{"compound": "rocksalt TiC", "space_group": "Fm3̄m", "system": "biaxial ε∥ = +0.8%, (001) plane", "measured": "unstrained TiC (Fm-3m): volume = 10.13 Å³/atom (diffraction)", "method": "GFN1-xTB (tight binding)", "cell volume per atom [Å³ per atom]": 9.9}
{"compound": "SrCu2As2", "space_group": "I4/mmm", "measured": "a = 4.272, c = 10.2 Å (ThCr2Si2-type tetragonal, 300 K, powder XRD)", "method": "DFT-r2SCAN", "lattice constant a [Å]": 4.188, "c [Å]": 10.84, "mass per unit volume [g/cm³]": 6.369, "mean NN distance [Å]": 2.628}
{"compound": "HfTiNi₂Sn₂", "space_group": "P4̄m2", "method": "DFT-PBEsol", "polycrystalline shear modulus in the Voigt-Reuss-Hill approximation [GPa]": 78.30, "modulus of elasticity (Hill average) [GPa]": 197.7, "ω_max(Γ) of the simulation cell [cm-1]": 254.1, "formation energy referenced to the F4̄3m phases of HfNiSn and TiNiSn [meV per atom]": 10.76, "Poisson's ratio (Hill)": 0.262, "longitudinal sound speed in the polycrystalline material [km/s]": 5.159}
{"compound": "LiI", "space_group": "Fm-3m", "measured": "bulk modulus = 19.16 GPa (NaCl structure, 298 K, from single-crystal elastic constants)", "method": "DFT-PBEsol", "bulk modulus B [GPa]": 23}
{"compound": "ScNi₂", "space_group": "Fd3̄m", "measured": "a = 6.906 Å (diffraction)", "method": "DFT-PBEsol", "lattice constant a [Å]": 6.813, "mass per unit volume [g/cm³]": 6.820, "mean NN distance [Å]": 2.547}
{"compound": "TaW₂", "space_group": "I4/mmm", "method": "DFT-PBEsol", "mass per unit volume [g/cm³]": 18.69, "mean NN distance [Å]": 2.744, "lattice constant a [Å]": 3.184, "c [Å]": 9.618, "W-site bond length averaged over the 10 nearest neighbours [Å]": 2.839}
{"compound": "B1 SrSe", "method": "DFT-PBEsol", "polycrystalline shear modulus in the Voigt-Reuss-Hill approximation [GPa]": 29.16, "modulus of elasticity (Hill average) [GPa]": 72.02, "elastic tensor component C11 [GPa]": 106.6, "elastic tensor component C12 [GPa]": 14.66, "elastic tensor component C44 [GPa]": 21.33}
{"compound": "Ga2AlP2N", "space_group": "Cm", "method": "vdW-DF", "calculated band gap [eV]": 0.43}
{"compound": "zincblende GaAs", "space_group": "F4̄3m", "system": "uniaxially strained by -1.2% along [110]", "measured": "unstrained GaAs (F-43m): volume = 22.59 Å³/atom (diffraction)", "method": "DFT-PBEsol", "cell volume per atom [Å³ per atom]": 22.9}
{"compound": "fcc Hf", "measured": "Hf (hcp, P63/mmc): shear modulus = 56 GPa (polycrystal, 298 K), Young's modulus = 138 GPa (294 K)", "method": "DFT-PBEsol", "DOS within ~0.2 eV of EF [states/eV per atom]": 1.425, "mean Fermi speed [10⁵ m/s]": 4.777, "polycrystalline shear modulus in the Voigt-Reuss-Hill approximation [GPa]": 48.12, "modulus of elasticity (Hill average) [GPa]": 125.7, "elastic tensor component C11 [GPa]": 147.0, "elastic tensor component C12 [GPa]": 88.31}
{"compound": "RbAgCl₂", "space_group": "P4/mmm", "method": "DFT (LDA)", "cell volume per atom [Å³ per atom]": 25.4}
{"compound": "ScGaN₂", "space_group": "P3m1", "system": "lattice fixed to that of ScInN₂", "method": "DFT-PBEsol", "polycrystalline shear modulus in the Voigt-Reuss-Hill approximation [GPa]": 56.09, "modulus of elasticity (Hill average) [GPa]": 136.4, "elastic tensor component C11 [GPa]": 159.1, "elastic tensor component C12 [GPa]": 41.45, "elastic tensor component C13 [GPa]": 44.74}
{"compound": "marcasite-type FeSe₂", "system": "at 4 GPa", "measured": "FeSe2 (Pnnm) at ambient pressure: band gap = 0.9 eV", "method": "DFT-HSE06", "calculated band gap [eV]": 1.52}
{"compound": "epsilon-ZrH₂", "system": "at 16 GPa", "method": "DFT-PBEsol", "DOS within ~0.2 eV of EF [states/eV per atom]": 0.151, "mean Fermi speed [10⁵ m/s]": 5.377, "free-carrier plasma energy averaged over all directions [eV]": 4.131, "ħω_p,ab [eV]": 4.052, "unscreened plasma frequency along c [eV]": 4.287, "ρ × λ (directional average) [10⁻¹⁶ Ω m²]": 18.49}
{"compound": "AlScIn₂N₄", "space_group": "R3̄m", "method": "PET-OMAD-S (machine-learned potential)", "cell volume per atom [Å³ per atom]": 11.1}
{"compound": "PdTe2", "space_group": "P-3m1", "system": "-1.2% biaxial strain in the (0001) plane", "measured": "unstrained PdTe2 (P-3m1): volume = 23.90 Å³/atom (113 K, diffraction)", "method": "DFT-PBE", "cell volume per atom [Å³ per atom]": 25.7}
{"compound": "SrMg₂As₂", "space_group": "P3̄m1", "method": "DFT-PBEsol", "remark": "without LO-TO splitting", "highest Γ-point phonon frequency [cm-1]": 266}
{"compound": "WSi₂C₃", "space_group": "P3m1", "method": "DFT-r2SCAN", "lattice constant a [Å]": 3.095, "c [Å]": 8.090, "mass per unit volume [g/cm³]": 6.830, "mean NN distance [Å]": 1.910}
{"compound": "BaHgO₂", "space_group": "R3̄m", "method": "DFT (LDA)", "calculated direct band gap [eV]": 2.631}
{"compound": "AlB2-type TiB₂", "space_group": "P6/mmm", "method": "DFT-r2SCAN", "ρ0λ along c [10⁻¹⁶ Ω m²]": 26.36}
{"compound": "Ba2NH", "space_group": "R-3m", "method": "HSE06@PBE", "calculated band gap [eV]": 2.00}
{"compound": "Sc₃AlN₄", "space_group": "I4/mmm", "system": "biaxial ε∥ = -1%, (001) plane", "method": "DFT-PBEsol", "bulk modulus B [GPa]": 232}
{"compound": "2H-SnS₂", "system": "biaxial ε∥ = -0.5%, (0001) plane", "method": "PBE+D3(BJ)", "CBM effective mass [m_0]": 0.38}
{"compound": "Ca₂AsBr", "space_group": "R3̄m", "system": "lattice fixed to that of Ca₂AsI", "method": "WC", "calculated direct band gap [eV]": 1.417}